{"formula": "chalcopyrite As2SiZn", "xc": "DFT (PBEsol)", "frequency of the lowest Γ-point optical mode (negative values denote imaginary frequencies) [cm⁻¹]": 72.22, "average κL at room temperature [W/mK]": 19.48, "κL perpendicular to c at room temperature [W/mK]": 19.66, "κph ∥ c at room temperature [W/mK]": 19.12, "average lattice thermal conductivity of the isotopically pure crystal at room temperature [W/mK]": 20.14, "measured": "thermal conductivity = 0.14 W/(cm K) (300 K), thermal conductivity = 14 W/(m K) (298 K), thermal conductivity = 14 W/(m K) (300 K)"}
{"formula": "Cu2Pt3", "sg": "R-3m", "xc": "PET-OMat-S (machine-learned potential)", "bulk elastic modulus [GPa]": 201}
{"formula": "BiIn4Ni4Sb3", "sg": "P-43m", "xc": "PET-OMat-S (machine-learned potential)", "isotropic aggregate VS [km s⁻¹]": 1.899, "Debye temperature derived from elastic moduli [K]": 229.7}
{"formula": "AuLaSi2", "sg": "R-3m", "case": "on the lattice of LaRhSi2", "xc": "DFT (PBEsol)", "theoretical energy gap [eV]": 0.00}
{"formula": "Co4NiTi", "sg": "F-43m", "xc": "MACE-MPA-0 (machine-learned potential)", "remark": "without LO-TO splitting", "highest Γ-point phonon frequency [cm⁻¹]": 362}
{"formula": "I4KRb3", "sg": "Cmmm", "xc": "SOGGA11-X", "V/N [A^3/atom]": 48.5}
{"formula": "Al7As2Sb5", "sg": "R3m", "xc": "MS-B86bl", "me* [m₀]": 0.14}
{"formula": "Br6InRbSn", "sg": "P312", "xc": "DFT (PBEsol)", "elastic modulus C33 [GPa]": 8.92, "elastic modulus C44 [GPa]": 4.95, "ν (Hill average)": 0.368, "polycrystalline P-wave velocity [km s⁻¹]": 1.986, "isotropic aggregate VS [km s⁻¹]": 0.907, "Debye temperature derived from elastic moduli [K]": 90.28}